DFT results

K3AuSe2 in R-3c / r2SCAN+rVV10 / cell volume per atom: 34.0 Å³ per atom; vs experiment: volume = 34.49 Å³/atom (diffraction)